Calculated properties

TiVTe4, Sb_Te center (next to 1 Ti and 2 V) in a sheet, 1 out of 24; DFT (PBEsol); unit-cell edge length a 3.577 Å; b lattice parameter 6.188 Å; vertical height h between the lowest and highest atoms 3.600 Å; average nearest-neighbor distance at the 3-coordinate dopant site 2.770 Å; per-atom area change ΔA/A0 -0.751 %
BiInSe2Te (R3m, no. 160); hybrid DFT (HSE06); theoretical Eg 0.74 eV
NbCoTe2, sheet; DFT (PBEsol); workfunction 4.44 eV
GeSn2N4 (0 1 0) (P2_1/m, no. 11), 8.3 Å slab; DFT (PBEsol) (remark: doubtful: the gap is so narrow that the bands may be crossed or inverted); theoretical Eg (direct) 0.142 eV
Sn2GeSi5 (Amm2, no. 38); DFT (r2SCAN); theoretical Eg 0.28 eV
wurtzite ZnTe (P63mc), (10-10) surface, 11.1 Å film; HSE06@PBE; theoretical Eg 2.56 eV; vs observed: ZnTe (P63mc): band gap = 2.3 eV (nanostructure, micro-photoluminescence of single nanowires at room temperature)
fcc copper (1 1 1), 4.1 Å slab; DFT (PBE); D(E) averaged from about 0.2 eV below to about 0.2 eV above EF 0.361 states/eV per atom
hcp Ag (P63/mmc), (0001) surface, 7.3 Å film; DFT (PBE); surface energy 0.78 J m-2; vs observed: Ag (Fm-3m): mean surface energy = 1.14 J/m²
1T-vanadium(IV) sulfide, sheet, 4L; r2SCAN+D3(BJ); workfunction 5.61 eV
WMo2 (0 0 1) (Cmcm, no. 63), 6.7 Å slab; DFT (r2SCAN) (remark: doubtful); D(E) averaged from about 0.2 eV below to about 0.2 eV above EF 0.814 states/eV per atom
beta-trisilicon tetranitride (0001), 4.4 Å slab; DFT-LDA; theoretical Eg (direct) 1.408 eV; vs observed: bulk Si3N4 (c (cubic), Fd-3m): band gap = 4.8 eV
BaSrHfTiO6 (I-4, no. 82); DFT (PBEsol) (remark: doubtful: it includes the strain energy of another functional's geometry); formation enthalpy -3.29 eV atom⁻¹
Sn2PbS3 (10-10) (P-3m1, no. 164), 10.8 Å slab; DFT (PBEsol); electron affinity 4.20 eV
dithallium oxide (R-3m, no. 166), sheet, 2L; PBE+D4; electron affinity 3.70 eV
CdInAlO4 (R3m, no. 160), V_Al^{0} center, calculated in a cell of 28 atoms; DFT (PBE); average outward breathing displacement of the defect's nearest neighbours 0.211 Å; maximum displacement of a host atom from its unrelaxed position 0.253 Å
Ta2NbB2 (P4/mbm); DFT-LDA; theoretical Eg 0.00 eV
tungsten(VI) dioxydibromide (Pmma, no. 51); HSE06@PBE; theoretical Eg 1.82 eV
InGaScAlO6 (Cm, no. 8); MACE-MPA-0+D3(BJ) (machine-learned potential); formation enthalpy -2.60 eV atom⁻¹
chalcopyrite GaAlP2, In_Al center, 1 out of 8; PET-OMat-S (machine-learned potential); substitutional energy 0.94 eV
Mn (Fm-3m), (111) surface, 14.2 Å film; DFT (PBE) (remark: doubtful); D(E) averaged from about 0.2 eV below to about 0.2 eV above EF 1.306 states/eV per atom
CrCoCu (1 0 0) (Imm2, no. 44), 6.2 Å slab; optB88-vdW (remark: doubtful: it includes the strain energy of another functional's geometry); surface energy 2.93 J m-2
wulfenite (lead molybdenum oxide), Nb_Mo center, 1 out of 4; DFT (PBE) (remark: doubtful); total spin moment per cell 0.481 Bohr magnetons; largest single-site spin moment (m_max) 0.048 Bohr magnetons
lithium iron arsenide (1 0 0) (P4/nmm, no. 129), 3.8 Å slab; revPBE; net magnetic moment μ 0.78 μ_B/atom
α-germanium; DFT (PBE); unit-cell edge length a 5.766 Å; vs observed: a = 5.657 Å (diamond)